{"compound": "VW2Si6", "space_group": "C222", "system": "(001) surface, 6.4 Å film", "method": "DFT-HSE06", "calculated band gap [eV]": 0.00}
{"compound": "CsCuS", "space_group": "#63", "system": "neutral missing Cu atom (V_{Cu}), relative to the pure elements, supercell of 36 atoms", "method": "r²SCAN+D4", "defect formation enthalpy ΔHf [eV]": 1.03}
{"compound": "UIr2", "space_group": "#227", "system": "La replacing U (La_{U}), 1 out of 8", "method": "DFT (LDA)", "remark": "doubtful", "net spin magnetisation per cell [Bohr magnetons]": 6.133}
{"compound": "9R-BaRuO3", "space_group": "R-3m", "system": "Lu substituting for Ru (site 1 of 2), 1 in 6", "method": "r²SCAN+SOC", "DOS near EF (about ±0.4 eV) [states/eV per atom]": 0.580}
{"compound": "FeCoTe4", "space_group": "#10", "method": "r²SCAN+rVV10", "cell parameter a [Å]": 5.652, "lattice parameter b [Å]": 3.731, "lattice constant c [Å]": 6.705, "ρ [g cm⁻³]": 7.346, "mean nearest-neighbour (NN) spacing [Å]": 2.554, "conventional unit cell angle β [degrees]": 92.14}
{"compound": "ZnIn4P4S(11-20) slab", "space_group": "#160", "system": "4.1-Å-thick slab", "method": "SCAN+rVV10", "remark": "doubtful: it includes the strain energy of another functional's geometry", "surface energy per unit area [J/m²]": 0.62}
{"compound": "SrTlSCl", "space_group": "#160", "system": "neutral missing Sr atom (V_{Sr}), periodic cell with 28 atoms", "method": "DFT-HSE06", "calculated largest gap near EF [eV]": 1.766, "calculated ε(lowest unoccupied) − ε(highest occupied) [eV]": 1.580}
{"compound": "RhAl8(001) slab", "space_group": "#139", "system": "7.9-Å-thick slab", "method": "HSEsol", "electron work function [eV]": 4.49}
{"compound": "Ba2GaSi3", "space_group": "#69", "system": "neutral missing Ga atom (V_{Ga}), relative to the pure elements, supercell of 24 atoms", "method": "OFR2", "remark": "doubtful: it includes the strain energy of another functional's geometry", "defect formation enthalpy ΔHf [eV]": 0.80}
{"compound": "Cs2NiCl5", "space_group": "I4mm", "method": "DFT-r2SCAN", "incompressibility [GPa]": 12}
{"compound": "NaYCoWO6", "space_group": "#4", "system": "neutral Y antisite on the Na site (Y_{Na}), periodic cell with 40 atoms", "method": "DFT (LDA)", "net spin magnetisation per cell [Bohr magnetons]": 10, "maximum local spin moment [Bohr magnetons]": 2.276}
{"compound": "ilmenite-type CaSnO3", "experiment": "band gap = 4.4 eV (powder, optical absorption)", "method": "DFT-HSE06", "calculated band gap [eV]": 4.85}
{"compound": "TlMo2O2Cl7", "space_group": "P-1", "method": "TASK", "maximum local spin moment [Bohr magnetons]": 0.991}
{"compound": "HfZr2TiN4(010) slab", "space_group": "#12", "system": "6.3-Å-thick slab", "method": "PET-MAD-S 1.6 (machine-learned potential)", "surface energy per unit area [J/m²]": 2.84}
{"compound": "V2AlC MAX phase", "space_group": "#194", "system": "Cr replacing vanadium (Cr_{V}), 1 out of 16", "method": "DFT-r2SCAN", "cell parameter a [Å]": 2.882, "lattice constant c [Å]": 13.07, "mean distance between the dopant and its 3 nearest neighbours [Å]": 1.982, "relative change in volume per atom [%]": -0.435}
{"compound": "infinite-layer CaCuO2", "system": "Cl replacing O (Cl_{O}), 1 out of 16", "method": "TM", "remark": "doubtful: it includes the strain energy of another functional's geometry", "energy of substitution [eV]": 2.03}